Calculated properties

HfPtSi in F-43m, (001) in-plane biaxial strain of -1.2% by GGA-PBEsol → theoretical density 12.24 g/cc, average nearest-neighbor distance ⟨d_NN⟩ 2.607 Å, smallest first-neighbour distance of hafnium 2.607 Å, maximum first-shell bond length around hafnium 2.607 Å, ε_⊥ (normal to the (001) plane) 1.403 %
TiZrVC2 in R3m by GGA-PBEsol → theoretical density 5.812 g/cc, average nearest-neighbor distance ⟨d_NN⟩ 2.114 Å, lattice constant a 3.097 Å, unit cell dimension c 22.08 Å, average of the 3 shortest interatomic distances from the Zr site 2.201 Å
sylvite (KCl) by GGA-PBEsol → theoretical density 2.031 g/cc, average nearest-neighbor distance ⟨d_NN⟩ 3.124 Å, lattice constant a 6.247 Å, average of the 6 shortest interatomic distances from the K site 3.124 Å; vs experimental value: density = 1.99 g/cm³ (300 K), a = 6.292 Å (B1)
BeHg3Te4 in P-43m by GGA-PBEsol → theoretical density 7.511 g/cc, average nearest-neighbor distance ⟨d_NN⟩ 2.598 Å, lattice constant a 6.282 Å, mean interatomic distance between mercury and its 4 nearest neighbouring atoms 2.814 Å, mean interatomic distance between beryllium and its 4 nearest neighbouring atoms 2.469 Å
HgCd2S3 in P3m1 by GGA-PBEsol → theoretical density 5.763 g/cc, average nearest-neighbor distance ⟨d_NN⟩ 2.531 Å, lattice constant a 4.141 Å, unit cell dimension c 10.12 Å, average of the 4 shortest interatomic distances from the Cd site 2.529 Å
w-BN in P63mc by GGA-PBEsol → theoretical density 3.503 g/cc, average nearest-neighbor distance ⟨d_NN⟩ 1.560 Å, lattice constant a 2.542 Å, unit cell dimension c 4.205 Å, average of the 4 shortest interatomic distances from the B site 1.563 Å; vs experimental value: density = 3.48 g/cm³ (wurtzite, 300 K), a = 2.55, c = 4.215 Å (wurtzite (B4), X-ray powder diffraction)
cubic perovskite CsCaCl3 in Pm-3m by r²SCAN → theoretical density 2.924 g/cc, average nearest-neighbor distance ⟨d_NN⟩ 2.931 Å, lattice constant a 5.414 Å, average of the 2 shortest interatomic distances from the Cl site 2.707 Å; vs experimental value: density = 2.9 g/cm³, a = 5.399 Å (cubic perovskite, 260 K, neutron powder diffraction)
MoCo2Ag in P4/mmm by GGA-PBEsol → theoretical density 10.47 g/cc, average nearest-neighbor distance ⟨d_NN⟩ 2.572 Å, lattice constant a 3.902 Å, unit cell dimension c 3.352 Å, average of the 12 shortest interatomic distances from the Mo site 2.634 Å
Ti2AlB6 in R-3m by GGA-PBEsol → theoretical density 4.132 g/cc, average nearest-neighbor distance ⟨d_NN⟩ 1.937 Å, lattice constant a 5.193 Å, unit cell dimension c 9.683 Å, mean interatomic distance between titanium and its 12 nearest neighbouring atoms 2.367 Å, mean interatomic distance between aluminum and its 12 nearest neighbouring atoms 2.366 Å
B1 YN by GGA-PBEsol → theoretical density 5.973 g/cc, average nearest-neighbor distance ⟨d_NN⟩ 2.427 Å, lattice constant a 4.855 Å, average of the 6 shortest interatomic distances from the Y site 2.427 Å; vs experimental value: density = 5.89 g/cm³ (X-ray density), a = 4.877 Å (NaCl type, 296 K)
body-centered cubic K, under uniaxial strain of -1% in the [110] direction by GGA-PBEsol → theoretical density 0.906 g/cc, average nearest-neighbor distance ⟨d_NN⟩ 4.506 Å, smallest first-neighbour distance of potassium 4.506 Å, maximum first-shell bond length around potassium 4.569 Å, mean lateral strain ε_lat 1.046 %; vs experimental value: unstrained K (Im-3m): density = 860 kg/m³ (at STP)
α-Al, (001) in-plane biaxial strain of +0.75% by GGA-PBEsol (remark: doubtful: the k-mesh, or the interpolation on it, may be too coarse) → theoretical density 2.735 g/cc, average nearest-neighbor distance ⟨d_NN⟩ 2.846 Å, smallest first-neighbour distance of aluminum 2.846 Å, maximum first-shell bond length around aluminum 2.860 Å, ε_⊥ (normal to the (001) plane) -0.222 %; vs experimental value: unstrained Al (fcc, Fm-3m): density = 2.7 g/cm³